{"compound": "In6ReO12", "space_group": "R-3", "method": "r2SCAN", "E_form [eV/atom]": -1.79}
{"compound": "GdAg3", "space_group": "I4/mmm, No. 139", "method": "r2SCAN", "E_form [eV/atom]": -0.16}
{"compound": "Sc3BSb", "space_group": "Pm-3m, No. 221", "method": "PBE", "E_form [eV/atom]": -0.67}
{"compound": "CsSrCrUO6", "space_group": "F-43m, No. 216", "method": "r2SCAN", "E_form [eV/atom]": -2.82}
{"compound": "KLi3TiO4", "space_group": "Fmm2, No. 42", "method": "r2SCANh", "E_form [eV/atom]": -2.48}
{"compound": "FeB", "space_group": "Cmcm, No. 63", "method": "LDA", "E_form [eV/atom]": -0.42, "lab value": "FeB (orthorhombic, Pnma): formation enthalpy -72.8 kJ/mol (298 K)"}
{"compound": "demicheleite-(Br) (BiSBr)", "space_group": "Pnma", "method": "r2SCAN+D3", "E_form [eV/atom]": -0.65, "lab value": "formation enthalpy -168 kJ/mol (give or take 0.02, at 298 K, from decomposition pressures)"}
{"compound": "KAtF4", "space_group": "I4/mcm, No. 140", "method": "PBE0", "E_form [eV/atom]": -2.06}
{"compound": "MoCl3", "space_group": "P-62m", "method": "vdW-DF3-opt2", "E_form [eV/atom]": -1.06, "lab value": "MoCl3 (phase not stated): formation enthalpy -92.5 kcal/mol (298 K)"}
{"compound": "theta-CuGa2", "method": "r2SCAN", "E_form [eV/atom]": -0.08}
{"compound": "NaMgF3", "space_group": "R-3c", "method": "r2SCAN0", "E_form [eV/atom]": -3.58, "lab value": "NaMgF3 (Pnma): formation enthalpy -1702 kJ/mol (powder, 298 K, precipitation calorimetry)"}
{"compound": "Y2Ni8B2H3", "space_group": "P6mm", "method": "PBE", "E_form [eV/atom]": -0.42}
{"compound": "Ba2Au2Te2S", "space_group": "R-3m, No. 166", "method": "PBE", "E_form [eV/atom]": -1.11}
{"compound": "BeF2", "space_group": "I-42d, No. 122", "method": "r2SCAN", "E_form [eV/atom]": -3.50, "lab value": "BeF2 (quartz type, P3121): formation enthalpy -1026.8 kJ/mol (298 K)"}
{"compound": "Rb2Bi2TiS6", "space_group": "P-31m, No. 162", "method": "r2SCAN+rVV10", "E_form [eV/atom]": -1.06}
{"compound": "NaB2F7", "space_group": "P2_1/m, No. 11", "method": "PBE", "E_form [eV/atom]": -2.90}